Computed values

rhombohedral Al2In2P3As (R3m, No. 160) by DD-r2SCANH → computed smallest direct gap 1.911 eV
In4As3Bi (P-43m) by r2SCAN0 (remark: doubtful: the cell isn't fully relaxed) → computed band gap Eg 0.55 eV
trigonal Sn2STe3 (P-3m1, No. 164) by r2SCAN+rVV10 → ΔHf -0.08 eV atom⁻¹
cubic zirconium(III) nitride, +1.2% strain applied along the [001] axis by DFT-PBEsol → intrinsic resistivity at 300 K 11.7 μΩ-cm [measured: unstrained ZrN (fcc, Fm-3m): resistivity 21 μΩ cm]
tetragonal NbZrSi2Sb2 (P4mm, No. 99) by DFT-PBEsol → cell volume per atom 18.8 Å³ per atom
monoclinic BaCaMg4Sb2Bi2 (Cm, No. 8) by DFT-PBEsol → ΔHf -0.67 eV atom⁻¹
monoclinic zinc metavanadate (C2, No. 5) by hybrid DFT (HSE06) → computed band gap Eg 4.24 eV [measured: ZnV2O6 (C2/m): band gap 2.09 eV (powder, diffuse reflectance)]
SnNb4Ge5 (R3m) by hybrid DFT (HSE06) → computed band gap Eg 0.00 eV
Ca3Zn5S5Se3 (P3m1) by PET-OMat-S+D3(BJ) (machine-learned potential) (remark: without LO-TO splitting) → highest Γ-point phonon frequency 373 1/cm
orthorhombic WVO5 (Amm2, No. 38), at the lattice parameters of RuWO5 by MACE-MPA-0 (machine-learned potential) (remark: without LO-TO splitting) → highest Γ-point phonon frequency 793 1/cm
Mn2OsSi (Pmmm), +1.2% biaxial strain in the (100) plane by DFT-PBEsol (remark: doubtful) → unit-cell parameter a 2.861 Å, length of lattice vector b 4.071 Å, c lattice constant 4.156 Å, theoretical density 11.26 g/cm^3, average nearest-neighbour interatomic distance 2.488 Å, d_min(Os–first shell) 2.488 Å
tetragonal Ru3Nb (I4/mmm, No. 139) by MS0 (remark: doubtful: it includes the strain energy of another functional's geometry) → relative energy vs. the P63/mmc polymorph 45.37 meV per atom
orthorhombic Al2CuRu (Cmmm, No. 65) by PBEsol+DMFT → largest persistent d-electron local moment in the paramagnet 0.069 μ_B, maximum instantaneous local moment of a d shell 1.357 μ_B, quasiparticle mass enhancement 1.076
V5Si (Cmmm) by DFT (r2SCAN) → distance from vanadium to the furthest atom in its first coordination sphere 3.123 Å
monoclinic Bi2HgInAs2 (Pm, No. 6) by DFT (r2SCAN) → B0 37 GPa
Li3OI (Pm-3m) by OFR2 → hole conductivity effective mass (directional harmonic mean) 0.939 m_0
monoclinic Al3Mo2 (C2/m, No. 12) by DFT (r2SCAN) → N(E) within ~0.2 eV of EF 0.612 states/eV per atom, ħω_p (directional average) 3.690 eV, (ρλ)_avg over directions 13.93 10⁻¹⁶ Ω m²
tetragonal ZnAgZr2 (P4/mmm, No. 123) by DFT-PBEsol → ΔHf -0.17 eV atom⁻¹
orthorhombic Cu2SiO3 (Cmc21, No. 36) by SevenNet-0 (machine-learned potential) (remark: doubtful) → cell volume per atom 13.7 Å³ per atom
monoclinic Al2NP (Cm, No. 8) by SCAN → hole conductivity effective mass (directional harmonic mean) 0.478 m_0
triclinic CH2N4 (P1, No. 1) by PET-OMAD-S+D3(BJ) (machine-learned potential) (remark: without LO-TO splitting) → highest Γ-point phonon frequency 3156 1/cm
trigonal Ga2Mo3VC2 (P3m1, No. 156) by hybrid DFT (HSE06) → N(E) within ~0.2 eV of EF 0.502 states/eV per atom
monoclinic Co3KCs2Se6 (C2/m, No. 12) by hybrid DFT (HSE06) → d_min(Se–first shell) 2.430 Å, distance from selenium to the furthest atom in its first coordination sphere 2.485 Å
rhombohedral Ag4BaAs2 (R-3m, No. 166) by PET-OMat-S (machine-learned potential) → VRH shear modulus G 13.18 GPa, Hill Young's modulus EH 36.77 GPa, elastic modulus C11 107.6 GPa, elastic modulus C12 52.06 GPa, elastic modulus C13 32.48 GPa, elastic modulus C33 84.77 GPa
tetragonal TiHfSi (P4/nmm, No. 129) by DFT-PBEsol → cell volume per atom 16.7 Å³ per atom
cubic trititanium aluminide (Pm-3m, No. 221), at the lattice parameters of Ti3In by hybrid DFT (HSE06) (remark: doubtful) → ⟨vF⟩ 3.072 10⁵ m/s
ScPt2Ga (P63/mmc) by optB88-vdW → N(E) within ~0.2 eV of EF 0.574 states/eV per atom
cubic LaC (I-43m, No. 217) by hybrid DFT (HSE06) → computed band gap Eg 0.00 eV
rutile germanium oxide by DFT (LDA) → cell volume per atom 9.2 Å³ per atom [measured: volume 9.20 Å³/atom (diffraction)]
tetragonal Nb2ScLaO8 (I-4, No. 82) by HSE06+BSE (remark: doubtful) → exciton binding energy (lowest direct state) 0.640 eV, lowest bright exciton energy 4.860 eV, real part of the complex refractive index at 589 nm with excitonic effects 2.272
Na2PbOTe (P4/mmm) by r2SCAN+D3(BJ) → photon energy at which the absorption coefficient reaches 10 μm⁻¹ 1.025 eV, 589 nm reflectivity 37.31 %, RI at 589 nm 3.799, k (589 nm) 1.099, RI at 193 nm 1.619, k (193 nm) 1.327
monoclinic YCaTeSe (Cm, No. 8) by hybrid DFT (HSE06) → N(E) within ~0.4 eV of EF 0.347 states/eV per atom